{"compound": "MgCdGa4O8", "space_group": "R3m", "method": "PBEsol", "density [g/cc]": 5.901, "average nearest-neighbor distance ⟨d_NN⟩ [Å]": 1.954, "a-axis lattice constant [Å]": 6.003, "unit cell dimension c [Å]": 14.71, "mean bond length at the Mg site for 4-fold coordination [Å]": 2.048, "mean bond length at the Cd site for 4-fold coordination [Å]": 2.086}
{"compound": "diamond-cubic germanium", "system": "neutral Ge self-interstitial, 32-atom supercell", "method": "PBEsol", "remark": "doubtful", "total spin moment m_s of the cell [μB]": 0.415, "largest on-site spin moment [μB]": 0.090}
{"compound": "Cd3SeTe2(010)", "space_group": "Imm2", "system": "d_slab = 6.9 Å", "method": "PBEsol", "IP [eV]": 5.5}
{"compound": "Ga4Te2SeS", "space_group": "Cm", "system": "2D sheet, 3L", "method": "HSE06@PBE", "theoretical band gap E_g [eV]": 1.5}
{"compound": "FeCoB(110)", "space_group": "Fmmm", "system": "d_slab = 7.1 Å", "method": "PBEsol", "vacuum work function [eV]": 4.6}
{"compound": "TiNbCN(11-20)", "space_group": "R3m", "system": "d_slab = 9.2 Å", "method": "PBEsol", "vacuum work function [eV]": 3.6}
{"compound": "HfPdSi(001)", "space_group": "Pnma", "system": "d_slab = 7.6 Å", "method": "PBE", "surface energy γ [J/m^2]": 2.3}
{"compound": "Ge2SSe", "space_group": "P21/m", "system": "2D sheet, 4L", "method": "rVV10", "average nearest-neighbor distance ⟨d_NN⟩ [Å]": 2.515, "z_max − z_min of the atomic positions [Å]": 18.93, "average spacing between neighboring layers [Å]": 5.450}
{"compound": "CuPt-ordered InGaSb2", "space_group": "R3m", "system": "(11-20) surface, 4.5 Å film", "method": "HSEsol", "E_vac − E_CBM [eV]": 3.7}
{"compound": "InGaN2", "space_group": "P3m1", "system": "neutral vacant In site (site 1 of 3), 36-atom supercell", "method": "r²SCAN", "total spin moment m_s of the cell [μB]": 3, "largest on-site spin moment [μB]": 0.519}
{"compound": "thallium gallium ditelluride(100)", "space_group": "I4/mcm", "system": "d_slab = 4.2 Å", "method": "PBEsol", "surface energy γ [J/m^2]": 0.2}
{"compound": "Nb3CN2", "space_group": "P-6m2", "system": "neutral vacant N site, 24-atom supercell", "method": "r²SCAN", "mean outward relaxation of the nearest neighbours around the defect [Å]": 0.027, "maximum displacement of a host atom from its unrelaxed position [Å]": 0.027}
{"compound": "SrPb3", "space_group": "Pm-3m", "method": "PBE", "V/N [Å³/atom]": 32, "lab value": "SrPb3 (P4/mmm): volume = 30.84 Å³/atom (diffraction)"}
{"compound": "KRbSn2O3", "space_group": "R-3m", "system": "neutral Sn vacancy, 28-atom cell", "method": "PBE", "remark": "doubtful", "total spin moment m_s of the cell [μB]": 0.000}
{"compound": "Ta2NbC3(001)", "space_group": "Immm", "system": "d_slab = 19.0 Å", "method": "LDA", "vacuum work function [eV]": 4.5}
{"compound": "LiCd(10-10)", "space_group": "R-3m", "system": "d_slab = 4.3 Å", "method": "PBEsol", "surface energy γ [J/m^2]": 0.7}
{"compound": "trisilicon tetranitride", "space_group": "I41/amd", "system": "Al-for-Si substitution (6-fold site), 1 out of 12", "method": "r²SCAN", "a-axis lattice constant [Å]": 5.485, "unit cell dimension c [Å]": 7.766, "average distance from the dopant site to its 6 nearest neighbors [Å]": 1.949, "volumetric strain based on volume per atom [%]": 1.112}
{"compound": "PtNiSi2", "space_group": "Pmn21", "method": "PBE", "enthalpy of formation [eV/atom]": -0.6}
{"compound": "hcp hafnium metal", "system": "neutral interstitial N, 36-atom supercell", "method": "PBEsol", "maximum displacement of a host atom from its unrelaxed position [Å]": 0.024}
{"compound": "Ga3AlAs4(11-20)", "space_group": "P3m1", "system": "d_slab = 10.0 Å", "method": "PBEsol", "E_vac − E_CBM [eV]": 4.0}
{"compound": "Cs3RbCl4", "space_group": "Cmmm", "system": "neutral Rb-on-Cs antisite defect (site 2 of 2), 32 atoms per supercell, pure elements as reference", "method": "MACE-MPA-0 (machine-learned potential)", "formation energy E_f [eV]": 0.1}
{"compound": "Mg8S6SeTe", "space_group": "Cm", "method": "PBEsol", "mean bond length at the Mg site for 4-fold coordination [Å]": 2.506}
{"compound": "PbSi3C3Sn", "space_group": "P3m1", "system": "2D sheet, layer count 1", "method": "r²SCAN", "remark": "doubtful: the k-mesh, or the interpolation on it, may be too coarse", "density of states N(E) averaged over approximately E_F ± 0.2 eV [states/eV per atom]": 0.199}
{"compound": "cubic aluminium arsenide", "system": "Be-for-Al substitution, 1 out of 27", "method": "MACE-MPA-0 (machine-learned potential)", "substitution energy [eV]": 0.9}